Formula & Space group & System & Method & Remark & Result & experiment \\
\hline
Ag1 O5 Se1 V1 & Pbcm & biaxial ε∥ = +0.75%, (100) plane & PBEsol & - & lattice constant a 3.905 Å; lattice constant b 20.52 Å; lattice constant c 5.295 Å; density 4.976 g/cm³; mean distance to the nearest neighbour 1.780 Å; shortest distance from V to its first shell of neighbours 1.623 Å & - \\
NbMo3S6Se2 & P3m1 & - & PBE+D3(BJ) & - & volume 18.1 Å³/atom & - \\
Mg6ZnO7 & C2/m & -0.5% biaxial strain in the (100) plane & PBEsol & - & hole mass (harmonic mean over directions) 1.316 m_e; energy relative to the unstrained cell 0.658 meV/atom; mean in-plane stress, positive in tension -1.940 GPa & - \\
hexagonal close-packed Tm & - & biaxial ε∥ = +1.5%, (0001) plane & CHGNet 0.3.0 (machine-learned potential) & - & energy relative to the unstrained cell 2.657 meV/atom; mean in-plane stress, positive in tension 1.026 GPa & - \\
C1 Ge1 Mn3 & Pm-3m & - & PBE & - & volume 11.0 Å³/atom & C1 Ge1 Mn3 (I4/mcm): volume = 11.68 Å³/atom (diffraction) \\
KAlTe2 & I4/mcm & +1% biaxial strain in the (001) plane & PBEsol & - & strain normal to the (001) plane -0.281 % & - \\
Pb1 Se6 Sn1 Ti2 & P4/mmm & - & PBEsol & doubtful & density of states within about 0.2 eV of the Fermi level 0.450 states/eV per atom & - \\
In2GaAlS6 & P-6m2 & - & SevenNet-l3i5 (machine-learned potential) & - & elastic constant C44 34.43 GPa & - \\
LuOs2Si2 & I4/mmm & - & PBEsol & - & density of states within about 0.2 eV of the Fermi level 0.579 states/eV per atom & - \\
BaSb2Te4 & - & sheet & CHGNet 0.3.0 (machine-learned potential) & - & mean in-plane Young's modulus of the sheet 8.24 N/m & - \\
Ge2 Ti1 W1 & Pmm2 & -0.75% strain applied along the [001] axis & WC & - & calculated band gap 0.00 eV & - \\
O2 Si1 & P1 & biaxial ε∥ = +1%, (001) plane & non-SCC DFTB (tight binding) & - & volume 16.3 Å³/atom & unstrained O2 Si1 (P1): volume = 14.74 Å³/atom (diffraction) \\
Al2 Ni3 & P4/mmm & biaxial ε∥ = +1.5%, (001) plane & PBE & - & density of states within about 0.2 eV of the Fermi level 0.702 states/eV per atom; spin polarisation near the Fermi level -11.16 % & - \\
Hf2 N8 Si3 Zr1 & P1 & - & PBEsol & - & volume 11.5 Å³/atom & - \\
Pt1 Si1 Ta1 & F-43m & P = 16 GPa & LDA & - & density of states within about 0.2 eV of the Fermi level 1.095 states/eV per atom; mean Fermi velocity 2.815 10⁵ m/s & - \\
O6 Te1 Zn3 & R3 & - & mBJ & - & mean electron effective mass 0.39 m_e & - \\
ordered InSe0.5S0.5 & P-6m2 & - & r2SCAN+rVV10 & - & hole mass (harmonic mean over directions) 0.274 m_e & - \\
BiSbTe4 & P-6m2 & - & LDA & - & volume 31.3 Å³/atom & - \\
Mg1 P2 Sn1 & R3m & - & PBE & - & calculated band gap 0.00 eV & - \\
N7 Ti4 V3 & C2/m & +2% strain along the [100] axis, no transverse cell relaxation & PBEsol & - & density of states within about 0.4 eV of the Fermi level 0.505 states/eV per atom; energy relative to the unstrained cell 5.661 meV/atom; uniaxial stress, positive in tension 10.00 GPa & - \\
P1 Ti1 & P6_3/mmc & cell parameters taken from TiAs & PBE & - & calculated band gap 0.00 eV & - \\
Li1 Na1 O1 S1 & P3m1 & P = 10 GPa & PBEsol+D3(BJ) & - & volume 12.9 Å³/atom & - \\
Se3 W1 & P-42_1m & biaxial ε∥ = -0.8%, (001) plane & GFN1-xTB (tight binding) & doubtful: it relaxed to a cell whose proportions differ from the given one's by over 8% & volume 32.7 Å³/atom & - \\
Cu2 Pd1 Sn1 & P-6m2 & - & PBE & doubtful & mean Fermi velocity 6.770 10⁵ m/s & - \\
C2 Pb1 Si2 Sn1 & Imm2 & P = 3 GPa & LAK & - & density of states within about 0.2 eV of the Fermi level 0.139 states/eV per atom & - \\
Al5 Co2 Ru3 & P2/m & +0.5% strain applied along the [100] axis & PW91 & - & density of states within about 0.2 eV of the Fermi level 0.628 states/eV per atom & - \\
tetragonal Ruddlesden-Popper Sr3Hf2O7 & I4/mmm & -2% strain applied along the [110] axis & PBEsol & - & volume 14.3 Å³/atom & - \\
bcc Ta & - & - & PBEsol & - & bulk modulus 209 GPa & bulk modulus = 192 GPa (bcc) \\
Hf1 Te4 W1 & - & two-dimensional structure & SevenNet-0 (machine-learned potential) & - & formation energy -0.45 eV/atom & - \\
Ba2 Hg1 Mn1 S4 & P4/mmm & AFM, alternating (001) planes & HSE03 & - & net magnetic moment 0.00 μB/atom & - \\
SrPbHf2O6 & P42/mcm & - & LDA & doubtful: it includes the strain energy of another functional's geometry & energy relative to the I-42m order 1.157 meV/atom & - \\
PtCo & R-3m & on the lattice of RuCo & PBE & - & mean distance to the nearest neighbour 2.588 Å; mean distance from the Pt site to its 12 nearest neighbours 2.605 Å & - \\